First-principles data

r2SCAN run on Ba₄Ir₂O₉ (space group #164) finished: volume = 15.9 Å³ per atom
r2SCAN run on N₄ScZr₄ (space group #12) finished: volume = 13.3 Å³ per atom
HSE06 run on AlCa₂N₄P (space group #59) finished: volume = 12.2 Å³ per atom
r2SCAN run on PtS (space group #84) finished: volume = 17.2 Å³ per atom [measured: PtS (P42/mmc): volume = 18.36 Å³/atom (diffraction)]
r2SCAN run on La₇Rh₅ (space group #12) finished: volume = 27.5 Å³ per atom
r2SCAN run on Ti3SnN2 (space group P63/mmc) finished: volume = 12.6 Å³ per atom
HSE06 run on Ba3MgTa2O9 (space group P-3m1) finished: volume = 13.7 Å³ per atom [measured: volume = 13.65 Å³/atom (diffraction)]
r2SCAN run on BiCa₂F (space group #129) finished: volume = 28.8 Å³ per atom
r2SCAN+rVV10 run on Ag₂ClNO₃ (space group #62) finished: volume = 14.4 Å³ per atom [measured: volume = 15.18 Å³/atom (diffraction)]
HSE06 run on Mg₂N₃Nb (space group #14) finished: volume = 10.4 Å³ per atom
r2SCAN run on NSnZr₃ (space group #221) finished: volume = 18.4 Å³ per atom
r2SCAN run on AlSiTe (space group R-3m) finished: volume = 28.0 Å³ per atom